Calculated properties

Formula, Symmetry, System, Theory, Result, experiment
ordered MnGa0.5Al0.5, Pmmm, non-spin-polarized, r2SCAN, density of states within about 0.4 eV of the Fermi energy 1.775 states/eV per atom, -
TiSnSi2O8, Immm, -, PBEsol, D_calc 5.089 g cm⁻³; mean nearest-neighbour (NN) spacing 1.833 Å; lattice constant a 5.723 Å; cell length b 6.280 Å; length of lattice vector c 6.368 Å; average distance from the Ti site to its 6 nearest neighbors 1.953 Å, -
Ru2TaTi, P4/mmm, "[100], [001] shear strain component = +4.5%", r2SCAN, calculated band gap 0.00 eV, -
Ga8P7As, F-43m, "+2.25% biaxial strain in the (111) plane, other dimensions held", GFN1-xTB (tight binding), strain energy 11.13 meV atom⁻¹; mean biaxial stress (tension positive) 3.317 GPa, -
GaNiK2F7, Imma, -, r2SCAN, "calculated gap between occupied and unoccupied bands at the sampled k-points (may overestimate the band gap, reported as 0 below 0.1 eV) 3.36 eV", -
SnGe2O3, P4/mmm, -, PBEsol, density of states within about 0.4 eV of the Fermi energy 0.268 states/eV per atom, -
BAl3P2As2, P3m1, -, optB88-vdW, directionally averaged hole effective mass (harmonic mean) 0.281 m0; VRH shear modulus G 50.21 GPa; aggregate Young's modulus Y (VRH) 125.0 GPa; C11 149.4 GPa; C12 48.08 GPa, -
Ni2LuSi2, I4/mmm, -, PBEsol, density of states within about 0.2 eV of the Fermi energy 0.599 states/eV per atom, -
RuCoNiSi6, P3m1, +1.5% biaxial strain in the (0001) plane, PET-OMat-S (machine-learned potential), volume 14.0 Å³/atom, -
TiNiPr2O6, Fm-3m, at p = 4 GPa, r2SCAN, calculated band gap 0.00 eV, -
MnBi, P63/mmc, -, revTPSS, density of states within about 0.2 eV of the Fermi energy 0.447 states/eV per atom; average Fermi velocity 5.888 10⁵ m/s; DOS spin polarization near E_F 5.17 %; max. atomic spin moment m_s 3.495 μB, "ordered moment 3.9 μB (single crystal, for Mn, 5 K, single-crystal neutron diffraction)"
CrFeSb2, P-3m1, -, PBE, magnetization M 0.64 μ_B/atom, -
Ti2SiGe, Pmmm, -, MS2, density of states within about 0.2 eV of the Fermi energy 0.523 states/eV per atom, -
IrLiF6, R-3, -, PBE, magnetization M 0.25 μ_B/atom, -
PbBr2, Cmce, +0.5% biaxial strain in the (001) plane, rev-vdW-DF2, maximum distance from Pb to its first-shell neighbors 3.063 Å, -
Mn2ZnSe4, Fd-3m, ε_biax = -0.5% in the (001) plane, PBEsol, D_calc 5.733 g cm⁻³; mean nearest-neighbour (NN) spacing 2.452 Å; minimum first-shell distance around Mn 2.514 Å; maximum distance from Mn to its first-shell neighbors 2.526 Å; lattice strain Δd/d_0 of the (001) planes 0.672 %, -
PtK2C2, P-3m1, -, PBE, volume 24.6 Å³/atom, -
Al4PAs3, Amm2, -, PBE, electron effective mass m* 0.31 m0, -
Fe2Co3Pt3, P4mm, -, EAM (force field), VRH shear modulus G 53.92 GPa; aggregate Young's modulus Y (VRH) 148.1 GPa; C11 288.9 GPa; C12 167.7 GPa; C13 185.7 GPa; C33 184.8 GPa, -
Al12Ti, Im-3, -, WC, density of states within about 0.4 eV of the Fermi energy 0.540 states/eV per atom, -
TiMgO3, P4mm, -, r2SCAN, calculated band gap 3.54 eV, "TiMgO3 (geikielite, R-3): band gap 3.7 eV"
Ti2AlO4, Fd-3m, at 9 GPa, GFN1-xTB (tight binding), density of states within about 0.4 eV of the Fermi energy 1.132 states/eV per atom, -
Ta2Br, C2/m, -, r2SCAN, density of states within about 0.2 eV of the Fermi energy 0.733 states/eV per atom; average Fermi velocity 3.829 10⁵ m/s, -
PbSnSi2Ge4, Fmm2, ε_biax = -1.5% in the (001) plane, LDA, volume 23.8 Å³/atom, -